Computed values

At the LDA level, wurtzite HgSe shows a volume of 29 Å³/atom. Experiment gives HgSe (F-43m) a volume of 27.98 Å³/atom (diffraction).